First-principles data

crystal, symmetry, case, measured, functional, result
AlN, Fm-3m, -, "a = 4.045 Å (powder); AlN (P63mc): density = 3.3 g/cm³ (ceramic, AlN > 97%)", PBE, lattice constant a 4.069 Å; density 4.041 g/cm³; mean distance to the nearest neighbour 2.035 Å; shortest distance from N to its first shell of neighbours 2.035 Å; longest distance from N to its first shell of neighbours 2.035 Å
WGeSi, Cmcm, -0.8% uniaxial strain along [100], -, LDA, lattice constant a 4.551 Å; lattice constant b 7.977 Å; lattice constant c 4.587 Å; density 11.35 g/cm³; mean distance to the nearest neighbour 2.613 Å; shortest distance from W to its first shell of neighbours 2.610 Å
ordered Cd0.5Zn0.5S0.5Se0.5, P3m1, -0.8% uniaxial strain along [0001], -, PBEsol, lattice constant a 4.026 Å; lattice constant c 6.675 Å; density 5.120 g/cm³; mean distance to the nearest neighbour 2.438 Å; shortest distance from Cd to its first shell of neighbours 2.504 Å; longest distance from Cd to its first shell of neighbours 2.575 Å
ordered W0.5Mo0.5Se1.75Te0.25, Pm, -, -, PBE+D3(BJ), lattice constant a 5.721 Å; lattice constant b 3.307 Å; lattice constant c 12.92 Å; density 8.424 g/cm³; mean distance to the nearest neighbour 2.547 Å; β of the conventional cell 90.02 °
CoAl, C2/m, -, CoAl (Pm-3m): density = 6.07 g/cm³ (pycnometric), PBE, lattice constant a 8.474 Å; lattice constant b 3.862 Å; lattice constant c 4.955 Å; density 5.870 g/cm³; mean distance to the nearest neighbour 2.433 Å; β of the conventional cell 115.9 °
AuCu5Sn6, C2/m, +3% biaxial strain in the (010) plane, -, PBE, lattice constant a 13.04 Å; lattice constant b 4.082 Å; lattice constant c 9.309 Å; density 8.226 g/cm³; mean distance to the nearest neighbour 2.684 Å; shortest distance from Cu to its first shell of neighbours 2.609 Å
WO3, P-421m, -0.75% biaxial strain in the (001) plane, "unstrained WO3 (P21/c): density = 7.16 g/cm³ (crystalline, approximate)", PBE, lattice constant a 7.577 Å; lattice constant c 3.969 Å; density 6.757 g/cm³; mean distance to the nearest neighbour 1.793 Å; shortest distance from W to its first shell of neighbours 1.761 Å; longest distance from W to its first shell of neighbours 2.215 Å
ordered Ga0.5Al0.5Sb, R3m, -3% uniaxial strain along [11-20], -, PBEsol, lattice constant a 4.342 Å; lattice constant c 21.39 Å; density 4.955 g/cm³; mean distance to the nearest neighbour 2.636 Å; shortest distance from Al to its first shell of neighbours 2.640 Å; longest distance from Al to its first shell of neighbours 2.670 Å
ZrTi3Ge4Si4, C2, -1% uniaxial strain along [001], -, r2SCAN, lattice constant a 8.554 Å; lattice constant b 5.011 Å; lattice constant c 8.670 Å; density 5.699 g/cm³; mean distance to the nearest neighbour 2.566 Å; shortest distance from Ti to its first shell of neighbours 2.568 Å
BiTaAs2Cl2, P-6m2, -, -, PBE+D3(BJ), lattice constant a 3.141 Å; lattice constant c 15.04 Å; density 7.892 g/cm³; mean distance to the nearest neighbour 2.843 Å
Rh5PtB6, R32, -, -, PBEsol, lattice constant a 5.926 Å; lattice constant c 11.96 Å; density 10.61 g/cm³; mean distance to the nearest neighbour 2.082 Å; shortest distance from Rh to its first shell of neighbours 2.182 Å; longest distance from Rh to its first shell of neighbours 2.219 Å
Pr4CoCd, F-43m, -, -, PBE, lattice constant a 14.00 Å
ordered Ni2Ge0.5Si0.5, P-6m2, -, -, PBE, lattice constant a 3.971 Å; lattice constant c 5.050 Å; density 8.079 g/cm³; mean distance to the nearest neighbour 2.354 Å
OsSnO, Pmn21, -, -, PBEsol, lattice constant a 2.893 Å; lattice constant b 5.132 Å; lattice constant c 6.284 Å; density 11.56 g/cm³; mean distance to the nearest neighbour 2.111 Å; shortest distance from O to its first shell of neighbours 2.057 Å
Li3Fe3TeO8, R-3m, -0.8% uniaxial strain along [0001], -, PBEsol, lattice constant a 6.048 Å; lattice constant c 14.54 Å; density 4.800 g/cm³; mean distance to the nearest neighbour 2.023 Å; shortest distance from Li to its first shell of neighbours 2.138 Å; longest distance from Li to its first shell of neighbours 2.207 Å
ordered Si0.25Ge0.75O2, Immm, -1.5% biaxial strain in the (001) plane, -, PBEsol, lattice constant a 5.589 Å; lattice constant b 6.075 Å; lattice constant c 6.218 Å; density 5.883 g/cm³; mean distance to the nearest neighbour 1.811 Å; shortest distance from O to its first shell of neighbours 1.780 Å